Simulation summary

1. alpha-GeSe (#62): LAK average volume per atom 27.7 Å³ per atom [lab value: volume 22.91 Å³/atom (diffraction)]
2. cubic BP: SCAN C33 371 GPa, C44 203 GPa, C66 203 GPa [lab value: C44 160 GPa (zincblende, 298 K, Brillouin scattering)]
3. scheelite-type BaWO4: RPBE (remark: the highest of several in any direction) long-wavelength LO phonon frequency ωLO 856 cm-1
4. cubic BaF2 (Fm-3m): PBE0 average volume per atom 19.9 Å³ per atom [lab value: volume 19.86 Å³/atom (diffraction)]
5. orthorhombic Sr(OH)2 (#62): LAK average volume per atom 11.9 Å³ per atom
6. LuCo3 (R-3m): AM05 lattice parameter a 4.844 Å, c-axis length 23.737 Å [lab value: a = 4.955, c = 24.101 Å (PuNi3 type, X-ray diffraction)]
7. chalcopyrite CuGaS2, using the r²SCAN-relaxed structure: hybrid DFT (HSE06) theoretical E_gap 2.14 eV [lab value: band gap 2.38 eV (chalcopyrite, 298 K)]
8. tetragonal LaNiO2 (#123): PBE+U formation energy from the elements -2.39 eV per atom
9. cubic Sc2O3: vdW-DF3-opt2 orientation-averaged shear modulus G 82.6 GPa, isotropic Young's modulus 214 GPa, Poisson's ratio (polycrystalline average) 0.298, C11 276 GPa, C12 127 GPa, C13 127 GPa [lab value: shear modulus 90 GPa (cubic, 293 K), Young's modulus 200 GPa (cubic), Poisson's ratio 0.288 (polycrystal, 99.8% dense, ultrasonic pulse-echo)]
10. anti-ReO3 Cu3N: DFT (LDA) (remark: the same as without the splitting, since it is a metal in LDA) NAC-corrected ω_max at Γ 703 cm-1
11. EuIG (Eu3Fe5O12): HSEsol Eu spin magnetic moment ms 5.91 Bohr magnetons, Fe spin magnetic moment ms 3.99 Bohr magnetons
12. tetragonal LaCuOS (#129): HSE06+D3 average volume per atom 16.1 Å³ per atom [lab value: volume 17.00 Å³/atom (diffraction)]
13. cubic K2Cd(CN)4 (#227): rev-vdW-DF2 orientation-averaged shear modulus G 2.58 GPa, isotropic Young's modulus 7.35 GPa, Poisson's ratio (polycrystalline average) 0.428, C11 21.4 GPa, C12 14.7 GPa, C13 14.7 GPa
14. trigonal CaMg2Bi2 (#164), r2SCAN+rVV10 optimized structure: r2SCAN0 theoretical E_gap 2.03 eV
15. Heusler Ni2TiGa (#225): DFT-PBE average volume per atom 12.8 Å³ per atom [lab value: volume 12.71 Å³/atom (diffraction)]
16. gray As: LAK, Reuss's bound, as under hydrostatic pressure (remark: it relaxed far from the starting structure) bulk modulus 12 GPa [lab value: bulk modulus 59 GPa]